Calculated properties

Task: estimate the r²SCAN result for AgLuS2 in I4_1md, tetragonal.
Answer: ΔEf -1.49 eV per atom

Task: estimate the HSE result for SrNb2O6 in Pmm2, orthorhombic.
Answer: average volume per atom 13.7 Å³/atom
Experiment gives SrNb2O6 (P21/c) a volume of 13.18 Å³/atom (diffraction).

Q: What does r²SCAN give for Eu3HF5 in Imm2, orthorhombic?
A: The ΔEf is -3.52 eV per atom.

Q: What does r2SCAN+rVV10 give for NaOH·4H2O in Amm2, orthorhombic?
A: The average volume per atom is 8.2 Å³/atom.

Q: What does r²SCAN give for NbFe4Al5 in P4/nmm, tetragonal?
A: The average volume per atom is 12.5 Å³/atom.

Q: What does r2SCAN+rVV10 give for CsKSe in P6_3/mmc, hexagonal?
A: The mass of selenium liberated in step 1 relative to initial sample mass is 31.5 %.

Task: estimate the r²SCAN result for Sr2CuRhO6 in I4/m, tetragonal.
Answer: ΔEf -1.73 eV per atom

Task: estimate the r2SCAN+D4 result for LaTeI in Pnma.
Answer: net spin moment 0.00 μ_B/atom